Calculated properties

| compound | symmetry | measured | method | atomic volume [Å³ per atom] |
|---|---|---|---|---|
| Zn5Se4S | I-4 | - | DFT-HSE06 | 22.5 |
| Au$_3$PTe$_4$ | Pmn2$_1$ | - | r2SCAN+rVV10 | 28.8 |
| Sc$_5$Co | C2/m | - | DFT-r2SCAN | 21.9 |
| SrCaCl$_2$F$_2$ | P4/nmm | - | DFT-r2SCAN | 18.4 |
| α-BaTi(PO$_4$)$_2$ | - | - | r2SCAN+rVV10 | 13.6 |
| GdGaO$_3$ (gadolinium orthogallate) | Pnma | - | DFT-HSE06 | 11.2 |
| VOF2 | Cc | - | r2SCAN+U | 12.6 |
| LiYAsH | P4/nmm | - | r2SCAN+rVV10 | 17.0 |
| Sr2NiNbO6 | Fm-3m | - | DFT-r2SCAN | 12.0 |
| AsSeS | C2/m | - | r2SCAN+rVV10 | 22.6 |
| NaLi$_2$Bi | Fm$\bar{3}$m | - | DFT-r2SCAN | 21.0 |
| Ag2Ga2Se3S | C2 | - | DFT-r2SCAN | 23.9 |
| Y4Ga2O9 | P21/c | - | DFT-r2SCAN | 14.0 |
| cupromolybdite (Cu$_3$Mo$_2$O$_9$) | - | volume 13.74 Å³/atom (diffraction) | DFT-r2SCAN | 13.8 |
| CaLaFeWO$_6$ | P1 | - | r2SCAN+U | 12.5 |
| NaYPd$_6$O$_8$ | Pm$\bar{3}$ | - | DFT-r2SCAN | 11.9 |
| Ti$_5$Fe$_3$ | Im$\bar{3}$m | - | DFT-r2SCAN | 14.6 |
| Hf$_5$AgSn$_3$ | P6$_3$/mcm | - | DFT-PBEsol | 20.5 |
| BaNi2Ga5 | Immm | - | DFT-r2SCAN | 18.2 |
| double perovskite Sr$_2$CaTeO$_6$ | - | volume 13.91 Å³/atom (diffraction) | DFT-r2SCAN | 13.9 |
| MgNi$_4$O$_8$ | R$\bar{3}$m | - | DFT-HSE06 | 10.4 |
| cubic lithium bismuthide | - | - | DFT-r2SCAN | 18.8 |
| Ca$_4$YSe$_5$ | R$\bar{3}$m | - | DFT-r2SCAN | 25.5 |
| zinc-blende ZnSe | - | volume 22.55 Å³/atom (diffraction) | r2SCAN+rVV10 | 22.4 |
| Ti3Mo3B4 | Amm2 | - | DFT-r2SCAN | 11.3 |
| ScGe (scandium monogermanide) | Fm$\bar{3}$m | - | DFT-r2SCAN | 21.0 |
| Mn$_2$In$_2$O$_7$ | Fd$\bar{3}$m | - | DFT-r2SCAN | 10.4 |
| CaMn2SnO6 | R3 | - | DFT-HSE06 | 11.6 |
| MgSc$_6$Si$_2$Se$_{14}$ | P3 | - | DFT-r2SCAN | 21.9 |
| PdSn$_4$ | Ccce | volume 23.55 Å³/atom (diffraction) | DFT-PBEsol | 23.6 |
| Ti$_5$P$_3$ | P6$_3$/mcm | - | DFT-r2SCAN | 14.4 |
| Ca$_2$Au$_2$Al | C2/c | - | DFT-r2SCAN | 23.3 |